Calculated properties

HfSi5N8 [I-4] by PBEsol -> density 4.882 g/cc, avg. NN distance rNN 1.758 Å, a-axis lattice constant 6.673 Å, lattice constant c 6.585 Å, mean Hf-site bond distance (CN = 4) 1.982 Å
Ba2VRuO6 [P4/mmm], shear strain of +1.2% between the [100] and [001] directions by LDA (remark: doubtful) -> net magnetic moment μ 0.09 Bohr magnetons per atom
WMo3N4 [P3m1], 12% unlike-species pairs, P3m1 ordering by PBEsol -> N(E) within ~0.4 eV of EF 0.384 states/eV per atom
InAlPSb [R3m], +2% (0001) biaxial strain, out-of-plane dimension fixed by PBE -> N(E) within ~0.2 eV of EF 0.078 states/eV per atom, energy difference ΔE with respect to the unstrained lattice 7.994 meV atom⁻¹, mean in-plane stress (negative in compression) 2.171 GPa
rock-salt MgS, +2.25% (111) biaxial strain, out-of-plane dimension fixed by PBEsol -> avg. NN distance rNN 2.628 Å, shortest Mg nearest-neighbour distance 2.628 Å, distance from Mg to its farthest first-shell neighbor 2.628 Å
Sn2Ge2SSe3 [Pm] by r²SCAN+rVV10 -> directional harmonic mean hole mass ⟨1/mh*⟩⁻¹ 0.432 m_e
half-Heusler NiMnSb, [001] axis strained uniaxially by -1.2% by CHGNet 0.3.0 (machine-learned potential) -> energy difference ΔE with respect to the unstrained lattice 0.731 meV atom⁻¹, tension-positive uniaxial stress -1.131 GPa
Si2C3 [R3m], at p = 3 GPa by GFN1-xTB (tight binding) (remark: doubtful: it relaxed to a cell whose proportions differ from the given one's by over 8%) -> N(E) within ~0.2 eV of EF 0.173 states/eV per atom
GeSi11 [P3m1], cell parameters taken from PbSi11 by HSE06 -> calculated smallest valence-to-conduction band gap at the same k-point 2.006 eV
LiNiOF [P4/nmm] by r2SCAN -> net magnetic moment μ 0.00 Bohr magnetons per atom
Gd3WO6Br3 [P6_3/m] by PBE+U -> largest on-site spin moment 6.840 μB
Fe2Co2Pt [R3m] by r2SCAN -> cell volume per atom 12.5 A^3/atom
TaNbN2 [Cm] by PET-OMAD-S (machine-learned potential) (remark: without LO-TO splitting) -> ω_max(Γ) 583 cm^-1
B2 AlNi [Pm-3m] by PBEsol (remark: without LO-TO splitting) -> ω_max(Γ) 303 cm^-1
KRbSeBr6 [I-4m2] by B3LYP -> calculated band gap 2.99 eV
Ru3IrO8 [Cmmm], biaxial ε∥ = -1%, (010) plane by PBEsol -> calculated band gap 0.00 eV
Ni2Al [P-3m1] by PBEsol -> calculated band gap 0.00 eV
LiKF2 [P4/mmm] by PBEsol+U -> calculated band gap 5.54 eV
Na3K2F5 [R-3m] by SevenNet-l3i5 (machine-learned potential) -> C44 24.54 GPa
NaLiTe2 [P6_3/mmc] by LDA (remark: without LO-TO splitting) -> ω_max(Γ) 247 cm^-1
InGaCuO4 [R3m] by SevenNet-l3i5 (machine-learned potential) -> cell volume per atom 12.0 A^3/atom
InGaAl2O6 [R3], biaxial ε∥ = -1%, (0001) plane by SevenNet-l3i5+D3(BJ) (machine-learned potential) -> cell volume per atom 9.8 A^3/atom
ZrWTe8 [P422] by PET-OMat-S (machine-learned potential) -> cell volume per atom 30.4 A^3/atom
Ga4As3Bi [Pmm2] by r2SCAN -> distance from As to its farthest first-shell neighbor 2.494 Å
Co2MoVP4 [P-6m2], [0001] axis strained uniaxially by +3% by LDA -> a-axis lattice constant 3.202 Å, lattice constant c 11.24 Å, density 6.466 g/cc, avg. NN distance rNN 2.274 Å, shortest Mo nearest-neighbour distance 2.452 Å, distance from Mo to its farthest first-shell neighbor 2.817 Å
B2AsSb [P-4m2], biaxial ε∥ = +2%, (001) plane by r2SCAN -> energy difference ΔE with respect to the unstrained lattice 9.759 meV atom⁻¹, mean in-plane stress (negative in compression) 4.809 GPa
wurtzite InSb by PET-OMat-S (machine-learned potential) -> Voigt–Reuss–Hill shear modulus 19.27 GPa, VRH-averaged elastic modulus E 49.82 GPa, C11 67.19 GPa, C12 30.49 GPa, C13 20.94 GPa, C33 81.00 GPa [experiment: InSb (F-43m): shear modulus = 22.1 GPa (isotropic average of measured elastic constants); InSb (zincblende, F-43m): Young's modulus = 61.9 GPa (isotropic polycrystal average)]
YZn5 [P6/mmm] by SevenNet-l3i5 (machine-learned potential) -> cell volume per atom 17.2 A^3/atom [experiment: volume = 17.00 Å³/atom (diffraction)]
Zr3InN4 [Pm-3m] by SevenNet-l3i5 (machine-learned potential) -> longitudinal sound velocity vl (polycrystalline) 7.089 km s⁻¹, shear sound speed (polycrystalline) 3.628 km s⁻¹, Debye temperature from elastic constants 520.5 K
TiSnS4 [P-6m2] by rVV10 -> N(E) within ~0.2 eV of EF 0.547 states/eV per atom
Lu2GaScO6 [P-6m2], [1-100] axis strained uniaxially by +4.5% by PET-MAD-S 1.6 (machine-learned potential) -> energy difference ΔE with respect to the unstrained lattice 13.82 meV atom⁻¹, tension-positive uniaxial stress 7.889 GPa
Sn2PtS5Se [Cm], biaxial ε∥ = +1%, (100) plane by PBE -> directional harmonic mean hole mass ⟨1/mh*⟩⁻¹ 0.449 m_e